- Th3Pt4Cu4 (Immm): r2SCAN net spin moment 0.00 μB per atom
- rorisite (CaClF) (P4/nmm): r2SCAN V/N 17.1 Å³ per atom [expt.: volume = 17.23 Å³/atom (diffraction)]